Computed values

[DFT-PBEsol] hexagonal CaNi2Si [P63/mmc, #194]: lattice parameter a = 3.954 Å, c-axis length = 9.715 Å; vs observed: a = 4.004, c = 9.886 Å (diffraction)
[rev-vdW-DF2] monoclinic MoSeTe [Cm, #8], 2D sheet, layer count 2 (remark: doubtful): EA = 4.36 eV